| crystal | symmetry | system | functional | remark | result | lab value |
|---|---|---|---|---|---|---|
| HfTiSSe$_3$ | Pm | atomically thin sheet, layer count 2 | r²SCAN+D3(BJ) | - | electron affinity 5.50 eV | - |
| IrF$_3$ | R-3c | (10-10) surface, slab thickness = 5.7 Å | HSEsol | - | calculated smallest direct gap 1.542 eV | - |
| Ru$_3$Ga$_2$Al | Cmmm | (010) surface, slab thickness = 19.0 Å | DFT-LDA | - | work function 4.96 eV | - |
| TaPt2SSe5 | Cm | neutral Se vacancy (site 1 of 5), 36-atom cell, from the pure elements | rVV10 | doubtful: a reported test of magnetic order or of stability may not show what is said of it | formation energy 0.33 eV | - |
| Nb$_3$VTe$_8$ | - | atomically thin sheet | HSE06 hybrid DFT | not the ground state | largest spin moment on one atom 2.372 μB | - |
| 1T-VSe$_2$ | P-3m1 | Sn atom occupying a Se lattice site (Sn$_\text{Se}$), 1-in-18 replacement | PBEsol+DMFT | - | largest lasting moment of a d shell in the paramagnet 0.974 μB; largest instantaneous moment of a d shell 2.043 μB | - |
| TiHf$_2$TaSe$_8$ | C2/m | P atom occupying a Se lattice site (P$_\text{Se}$) (next to 1 Hf and 2 Ta), 1-in-24 replacement | DFT-LDA | doubtful: it includes the strain energy of another functional's geometry | substitution energy 0.93 eV | - |
| Ni5Ge | Cmme | (110) surface, 4.0 Å film | DFT (PBEsol) | - | magnetic moment 0.32 μB/atom | - |
| WO$_2$Cl$_2$ | Cc | atomically thin sheet, layer number N = 1 | HSE12s | - | calculated smallest direct gap 3.416 eV | bulk WO2Cl2 (Cc): band gap 2.8 eV (UV-vis diffuse reflectance) |
| Zr2AuAl3 | R-3m | neutral Al-on-Au antisite, 48-atom cell | HSE06 hybrid DFT | - | density of states within about 0.4 eV of the Fermi level 0.500 states/eV per atom | - |
| BaIn | Cmcm | (001) surface, slab thickness = 5.5 Å | r2SCAN meta-GGA | - | mean distance to the nearest neighbour 3.306 Å; distance between the film's outermost nuclei 3.856 Å; shortest distance between two atoms 2.964 Å | - |
| Ca2N | R-3m | O substituting for N, 1 in 16 | DFT (PBEsol) | - | density of states within about 0.4 eV of the Fermi level 0.316 states/eV per atom | - |